Crystal	Space group	Case	Functional	Theoretical band gap [eV]	observed
Bi1 Br4 I2 In1	P1	freestanding sheet, 2 monolayers	PBE0@PBE	3.65	-
CsGaS2-mC16	-	-	PBE+D3	3.16	-
SnSi5C6	P31m	-	PBE+D3(BJ)	2.47	-
TiGeO4	Cmmm	(010) surface, 9.6 Å film	PW91	0.69	-
O5 S3 W4	Cm	-	HSEsol	1.64	-
Cd1 Se4 Zn3	P-43m	-	HSE06	1.97	Cd1 Se4 Zn3 (alloy, F-43m): band gap = 2.46 eV (film, 15 K, photoluminescence)
Al1 In1 N3 Y1	P3m1	(11-20)-oriented surface, 8.1 Å slab	r2SCAN0	2.68	-
corundum-type In2O3	-	-	PBEsol	0.76	optical gap = 3.7 eV (corundum (α))
Ge1 Hf1 O4	P6_3mc	(10-10)-oriented surface, 5.2 Å slab	HSE06@PBE	2.94	-
Se4 Ta1 Te4 V1	P2	-	TPSS	0.00	-
Hf1 O6 Pb2 Ti1	P4mm	-	LDA	2.37	-
fluorite-type SrCl2	Fm-3m	(110) surface, 17.1 Å film	PBEsol	4.66	bulk SrCl2 (Fm-3m): band gap = 7.5 eV
SrAgAs	P63/mmc	(11-20) surface, 8.9 Å film	LDA	0.21	-
zeta-Fe2N-type W2C	-	(001)-oriented surface, 7.8 Å slab	r2SCAN+SOC	0.00	bulk W2C (orthorhombic, Pbcn): band gap = 0 eV (metallic, no gap)
Al2 P1 Sb1	P3m1	(11-20)-oriented surface, 6.1 Å slab	HSE06@PBE	1.07	-
alpha-GeTe	R3m	(11-20) surface, 12.7 Å film	PBE0@PBE	1.62	bulk GeTe (R3m): optical gap = 0.8 eV (crystalline, approximate absorption edge, probably Burstein-shifted above the true gap)